crystal & symmetry & functional & remark & result & experimental value \\
\hline
H1 I1 & Cmc2_1, No. 36 & the Bethe-Salpeter equation (on r²SCAN's bands) & - & BSE binding energy of the lowest singlet exciton 1.433 eV; energy offset ΔE of the lowest optically bright exciton from the lowest singlet state 262 meV; total oscillator strength of the lowest bright exciton 0.92 per nm³; lowest bright exciton oscillator strength for optimally polarised light 2.8 per nm³; ΔE_ST 638.3 meV & - \\
B1 Na1 O7 P2 & P-1, No. 2 & r²SCAN+rVV10 & - & volume 13 Å^3/atom & - \\
Br2 Mg1 & P-3m1, No. 164 & r²SCAN+rVV10 & - & highest Γ-point phonon frequency without LO–TO splitting 304 cm^-1; frequency of the most intense Raman mode in the 120–400 cm⁻¹ range 153 cm^-1; Raman scattering efficiency of the strongest peak in the 120–400 cm⁻¹ range 201.4 10⁻⁹ per cm and steradian; Raman efficiency summed over all non-longitudinal modes between 120 and 400 cm⁻¹ 201.4 10⁻⁹ per cm and steradian; area of the dominant Raman band in the 120–400 cm⁻¹ window normalised to the whole-spectrum area 94 % & - \\
orthorhombic Li3AlF6 & - & HSE06 hybrid DFT & - & calculated bandgap energy 10.7 eV & - \\
V6IrSi & Pm-3 & r2SCAN meta-GGA & - & ρ(300 K) 91 micro-ohm cm & - \\
Tl2NiSiSe4 & I4/mcm & r²SCAN+rVV10 & - & calculated bandgap energy 0.2 eV & - \\
Hf1 Si1 W1 & F-43m, No. 216 & r2SCAN meta-GGA & the magnetic order is undecided & largest atomic magnetic moment 0.18 Bohr magnetons; magnetisation μ_0M 0.09 T; magnitude of the spin polarization at the Fermi level 5 %; E(lowest non-FM order) − E(FM) 3 meV per magnetic atom & - \\
tetragonal LiErO2 & - & r2SCAN meta-GGA & - & volume 12 Å^3/atom & volume = 12.53 Å³/atom (diffraction) \\
β-SeO2 & Pmc2_1, No. 26 & r²SCAN+rVV10 & without LO-TO splitting & highest phonon wavenumber at q = 0 (without LO–TO splitting) 927 cm^-1 & - \\
F1 H5 O2 & P2_1, No. 4 & r²SCAN+rVV10, at 0 K, by one route & - & spontaneous polarisation 32.9 μC/cm2 & - \\
Ca1 Mg1 P2 Se6 & R3, No. 146 & r²SCAN, of the electrons alone, at long wavelengths & - & double refraction 0.369; RI 2.391 & - \\
Ca1 O3 Si1 & I4/mcm, No. 140 & r2SCAN meta-GGA & - & calculated smallest direct gap 5.01 eV & - \\